C6H5F4NO3S (P21/c): calculated and measured properties

Volume
- calculated, r2SCAN+rVV10: 10.6 Å³/atom
- experiment: 11.78 Å³/atom (293 K, diffraction)